DFT results

When NbNi6Al (P6_3/mmc) is calculated with DFT (r2SCAN), the net magnetic moment μ is 0.00 Bohr magnetons per atom.
When Y6In2HfN9 (P-31m) is calculated with DFT (r2SCAN), the net magnetic moment μ is 0.00 Bohr magnetons per atom.
When CsBa2W2ReO12 (C2/c) is calculated with DFT (r2SCAN), the net magnetic moment μ is 0.00 Bohr magnetons per atom.
We ran HSE06+D3 on SiSe2 (P-4m2) and found that its net magnetic moment μ is 0.00 Bohr magnetons per atom.
We ran r2SCAN+rVV10 on InMo3O6 (P2_1/m) and found that its net magnetic moment μ is 0.00 Bohr magnetons per atom.
We ran r2SCANh on Chevrel-phase MgMo3Se4 (P-1) and found that its net magnetic moment μ is 0.00 Bohr magnetons per atom.
We ran r2SCANh on CaGe2O5 (Pbam) and found that its net magnetic moment μ is 0.00 Bohr magnetons per atom.
When NiTiO3 (C2/m) is calculated with DFT (r2SCAN) (remark: the magnetic order is undecided), the net magnetic moment μ is 0.40 Bohr magnetons per atom. In experiments on NiTiO3 (R-3), the saturation moment per atom is 0.446 μB (in a saturating field, 1.5 K, pulsed-field magnetisation).
We ran hybrid DFT (HSE06) on Zn12AuHf11O36 (P1) (remark: the magnetic order is undecided) and found that its net magnetic moment μ is 0.02 Bohr magnetons per atom.
We ran DFT (r2SCAN) on Lu2ReAl3 (P6_3/mmc) and found that its net magnetic moment μ is 0.00 Bohr magnetons per atom.
We ran DFT (r2SCAN) on Ti6Sn2B (Fm-3m) and found that its net magnetic moment μ is 0.00 Bohr magnetons per atom.
When TlTaF6 (R-3) is calculated with r2SCANh, the net magnetic moment μ is 0.00 Bohr magnetons per atom.
We ran DFT (r2SCAN) on ZrRhIr2PdAu (C2/m) and found that its net magnetic moment μ is 0.00 Bohr magnetons per atom.
When BaZn2O3 (Immm) is calculated with DFT (r2SCAN), the net magnetic moment μ is 0.00 Bohr magnetons per atom.
When ordered Zr0.5Ti0.5Se2 (P2/m) is calculated with vdW-DF3-opt2, the net magnetic moment μ is 0.00 Bohr magnetons per atom.
When Tl4TiO4 (I4_1/a) is calculated with r2SCAN+rVV10, the net magnetic moment μ is 0.00 Bohr magnetons per atom.